DFT results

[HSE06 hybrid DFT] MoAl5 (P6322), Cu substituting for Mo, 1 in 8: DOS near E_F (about ±0.4 eV) = 0.184 states/eV per atom
[HSE06 hybrid DFT] magnesium sulfide (MgS) (No. 59), Mg-site Au (AuMg) (site 2 of 2), 1/24 substitution: computed largest E_g near the Fermi energy = 2.476 eV, computed HOMO-LUMO energy gap ΔE_HL = 1.213 eV, M_tot per cell = 1 μ_B, maximum site-projected spin moment = 0.309 μ_B
[HSE06 hybrid DFT] Cu₄AgPt₂ (No. 160), (11-20) face, thickness t = 6.7 Å: DOS near E_F (about ±0.2 eV) = 0.325 states/eV per atom
[DD-RSH-CAM] titanite-type CaGe₂O₅ (No. 15), Ge-site Te (TeGe) (4-fold site), 1/8 substitution: computed largest E_g near the Fermi energy = 5.117 eV, computed HOMO-LUMO energy gap ΔE_HL = 5.117 eV
[DFT (PBEsol)] Rb₃FrSe₂ (No. 115), neutral Rb vacancy (VRb) (site 3 of 3), supercell of 24 atoms: M_tot per cell = 0.940 μ_B, maximum site-projected spin moment = 0.155 μ_B
[N12] MoRu6, (001) film, about 12 Å thick ({210} on the underlying cubic axes), with Ni for the outermost Ru: DOS near E_F (about ±0.2 eV) = 1.118 states/eV per atom
[HSE06 hybrid DFT] PdRh₂Ru (No. 166), (11-20) face, thickness t = 6.7 Å: computed energy gap = 0.00 eV
[HSE12s] In₂CaBa₂Sb₄ (No. 12), neutral antisite Ba on the Ca sublattice (BaCa), supercell of 36 atoms: DOS near E_F (about ±0.4 eV) = 0.199 states/eV per atom
[r2SCAN meta-GGA] MgZrZnSn (P-1): DOS near E_F (about ±0.4 eV) = 0.345 states/eV per atom, G_Hill = 56.82 GPa, isotropic Young's modulus in the Voigt–Reuss–Hill (VRH) scheme = 139.8 GPa, Poisson's ratio (Voigt–Reuss–Hill average) = 0.230, longitudinal wave velocity of the polycrystalline aggregate = 5.048 km s⁻¹, transverse sound velocity v_t of the polycrystalline aggregate = 2.988 km s⁻¹
[PET-MAD-S 1.6 (machine-learned potential)] La₄SbSe₂S (No. 69): heat of formation = -2.09 eV per atom
[r2SCAN meta-GGA] InAuSb (No. 216), neutral antisite In on the Au sublattice (InAu), supercell of 48 atoms: DOS near E_F (about ±0.4 eV) = 0.498 states/eV per atom
[HSE06 hybrid DFT] uranium oxysulfide (UOS) (No. 129), S-site Cl (ClS), 1/8 substitution (remark: doubtful: it includes the strain energy of another functional's geometry): energy of substitution = -0.14 eV
[r2SCAN meta-GGA] barium zirconate (BaZrO₃) (No. 140), Zr-site Pt (PtZr), 1/8 substitution (remark: doubtful): computed largest E_g near the Fermi energy = 2.371 eV, computed HOMO-LUMO energy gap ΔE_HL = 2.371 eV; vs experimental value: undoped BaZrO3 (cubic perovskite, Pm-3m): band gap 4.8 eV (powder, UV-visible spectroscopy)
[SCAN] copper gallium telluride (CuGaTe₂), slab model of the (110) surface, approx. thickness 8 Å, S instead of the outermost Te: electron affinity χ = 4.03 eV
[MACE-MPA-0 (machine-learned potential)] SnGdO (No. 129), neutral Gd vacancy (VGd), 24-atom simulation cell, with respect to the elemental phases: defect formation enthalpy ΔH_f = 5.57 eV
[r2SCAN meta-GGA] Ir₃Ta (No. 166), Ta-site Nb (NbTa) (site 1 of 2), 1/12 substitution: DOS near E_F (about ±0.4 eV) = 0.376 states/eV per atom
[r²SCAN+D3(BJ)] AgAuMg₂ (No. 225), Au-site Pd (PdAu), 1/16 substitution (remark: doubtful): energy of substitution = -0.14 eV
[SOGGA] ordered Ta₀.₅Nb₀.₅Mo₅ (No. 12): cell volume per atom = 15.5 Å3/atom
[DFT (PBEsol)] Pd3Pt2NiGe3 (Pm), Zn substituting for Pt (4-fold site), 1 in 8: energy of substitution = 0.81 eV
[r²SCAN+D3(BJ)] vanadyl phosphate (VPO₅) (No. 129): cell volume per atom = 11.4 Å3/atom; vs experimental value: VPO5 (Pnma): volume 11.87 Å³/atom (diffraction)
[SevenNet-l3i5 (machine-learned potential)] calcium zirconate (CaZrO₃) (No. 63): G_Hill = 58.57 GPa, isotropic Young's modulus in the Voigt–Reuss–Hill (VRH) scheme = 152.6 GPa, Poisson's ratio (Voigt–Reuss–Hill average) = 0.303, longitudinal wave velocity of the polycrystalline aggregate = 6.731 km s⁻¹, transverse sound velocity v_t of the polycrystalline aggregate = 3.578 km s⁻¹, θ_D from elastic constants = 506.0 K; vs experimental value: CaZrO3 (Pnma): Young's modulus 180 GPa (ceramic)
[SCAN+rVV10] NbMoGe4 (C2/m), (110) surface, 9.3 Å film (remark: doubtful: it includes the strain energy of another functional's geometry): specific surface energy = 2.04 J/m^2
[PBEsol+SOC] Al₂InAsSb₂ (No. 44), (010) face, thickness t = 19.4 Å (remark: doubtful: it includes the strain energy of another functional's geometry): specific surface energy = 0.62 J/m^2
[HSE06 hybrid DFT] SrAg2Al2 (P4/nmm), (110) surface, 6.6 Å film (remark: doubtful): DOS near E_F (about ±0.2 eV) = 0.391 states/eV per atom